Computed values

| Crystal | Symmetry | Case | Theory | Remark | Calculated electronic band gap [eV] | measured |
|---|---|---|---|---|---|---|
| Ag₂CuSnS₄ | No. 82 | - | DFT-HSE06 | - | 0.00 | - |
| CNH₆F | No. 160 | +1.5% biaxial strain in the (0001) plane | TM | - | 5.98 | - |
| MgGeN2 | P3m1 | -1% uniaxial strain along [0001] | DFT-HSE06 | - | 1.48 | MgGeN2 (Pna21): band gap 4.28 eV (film, optical transmittance) |
| CuMnAs | No. 129 | -3% biaxial strain in the (001) plane, other dimensions held | DFT-PBEsol | not the ground state | 0.00 | - |
| Sr2AuAs | R-3m | - | B1WC | - | 0.76 | - |
| CaNiZnAl2 | I4mm | on the lattice of SrNiZnAl2 | DFT-r2SCAN | - | 0.00 | - |
| Ag₃Cu | No. 139 | on the lattice of Pd3Cu | DFT (LDA) | - | 0.00 | - |
| ordered Mg₀.₅Hg₀.₅Te | No. 156 | - | HSEsol | - | 0.90 | - |
| Y₂Rh₃Al | No. 166 | - | DFT-HSE06 | - | 0.00 | - |
| B2 NiAl | Pm-3m | - | vdW-DF-C09 | - | 0.00 | band gap 0 eV (CsCl structure, metallic, no gap) |
| GaAl2N3 | I-4m2 | +2.4% uniaxial strain along [100] | DFT-HSE06 | - | 4.43 | GaAl2N3 (alloy, P63mc): band gap 4.87 eV (film, optical transmittance and reflectance) |
| LaPtSb | No. 109 | - | DFT-r2SCAN | - | 0.00 | - |
| Ti4AsInN2 | P-6m2 | on the lattice of Ti4AuInN2 | DFT (LDA) | - | 0.00 | - |
| LaGaAsF | No. 129 | - | DFT-HSE06 | - | 0.00 | - |
| Hf₃Pt₂SSe₉ | No. 156 | +0.5% uniaxial strain along [1-100] | RS-DDH+SOC | - | 0.55 | - |
| In3GaP2Sb2 | C2 | - | DFT-HSE06 | - | 0.83 | - |